First-principles data

K2PbO3 in Cmc21, no. 36 by GGA-PBE -> V/N 19.5 A^3/atom; vs expt.: K2PbO3 (P63/mcm): volume 15.87 Å³/atom (diffraction)
CsSnBrCl2 in P4/mmm by r²SCAN+rVV10 -> V/N 35.4 A^3/atom
Ba2SnS4 in Ama2 by GGA-PBE -> V/N 31.2 A^3/atom; vs expt.: Ba2SnS4 (Pna21): volume 29.54 Å³/atom (diffraction)
SrNb2O6 in Pmm2, no. 25 by r2SCAN meta-GGA -> V/N 13.8 A^3/atom; vs expt.: SrNb2O6 (P21/c): volume 13.18 Å³/atom (diffraction)
LaFeSi in P4/nmm, no. 129, spin-unpolarized by r²SCAN+rVV10 -> V/N 19.7 A^3/atom
Mg2HgF6 in C2/m, no. 12 by HSE06 hybrid DFT -> V/N 13.4 A^3/atom
PrAs in P4/mmm, no. 123 by r²SCAN+rVV10 -> V/N 24.7 A^3/atom; vs expt.: PrAs (Fm-3m): volume 26.96 Å³/atom (diffraction)
Sr2Fe3O3S2 in Pbam, no. 55 by r2SCAN meta-GGA -> V/N 14.9 A^3/atom
ZrZn in R-3m, no. 166 by r²SCAN+rVV10 -> V/N 18.0 A^3/atom; vs expt.: ZrZn (Pm-3m): volume 18.56 Å³/atom (diffraction)
LiMnO2 in I-42d, no. 122 by r2SCAN meta-GGA -> V/N 10.0 A^3/atom; vs expt.: LiMnO2 (Pmmn): volume 9.26 Å³/atom (diffraction)
Zr5Ru6As6 in Im-3m by GGA-PBE -> V/N 16.7 A^3/atom
La3CrAs5 in P63/mcm, no. 193 by GGA-PBE -> V/N 23.0 A^3/atom
Li2AlCrO4 in R-3m by r²SCAN+U -> V/N 8.3 A^3/atom
Cs2NaLiSe4 in I-42m by r2SCAN meta-GGA -> V/N 34.9 A^3/atom
KRuO2F in I41/a by r²SCANh -> V/N 14.2 A^3/atom
CuCrSe2 in P3m1, no. 156 by r2SCAN meta-GGA -> V/N 19.1 A^3/atom; vs expt.: CuCrSe2 (R3m): volume 18.89 Å³/atom (diffraction)